Simulation summary

Task: estimate the r2SCAN+D3 result for stibnite Sb₂S₃ (Pnma, #62).
Answer: bulk elastic modulus 28 GPa
In experiments on it, the bulk modulus is 27.2 GPa (300 K, synchrotron powder XRD).

Task: estimate the OFR2 result for ZrSi2 (Cmcm).
Answer: bulk elastic modulus 135 GPa

Q: What does MS2 give for cubic CaF₂?
A: The bulk elastic modulus is 86 GPa.
Measurements on CaF2 (Fm-3m) find a bulk modulus of 86.3 GPa (fluorite, 298 K, adiabatic).

Task: estimate the optB86b-vdW result for Co1 F2 (P4₂/mnm, #136).
Answer: bulk elastic modulus 111 GPa
Measurements on it find a bulk modulus of 110.41 GPa (rutile, 298 K, adiabatic, Hill average from single-crystal elastic constants, ultrasonic pulse).